DFT results

Compound & Symmetry & Method & Average volume per atom [Å^3/atom] & expt. \\
\hline
Nb2O5 & Pnma & DFT (r2SCAN) & 16.3 & Nb2O5 (C2/c): volume 11.91 Å³/atom (diffraction) \\
V3Au2AgO12 & C2/c & r²SCAN+U & 15.4 & - \\